First-principles data

According to rigid-ion Morse (force field), h-MgO (P6₃/mmc, No. 194) (-0.75% (112̄0) biaxial strain) has a volume per atom of 11.2 Å³/atom. In experiments on unstrained MgO (Fm-3m), the volume is 9.33 Å³/atom (diffraction). According to DFT (LDA), Ti3MoCu2 (P-3m1) has a N(E) within ~0.2 eV of E_F of 1.113 states/eV per atom. At the DFT-r2SCAN level, YPt2Al (P63/mmc) shows a formation enthalpy of -1.27 eV per atom. At the r²SCAN+D3(BJ) level, PtMoHf₂ (Fm3̄m, No. 225) shows a volume per atom of 17.6 Å³/atom.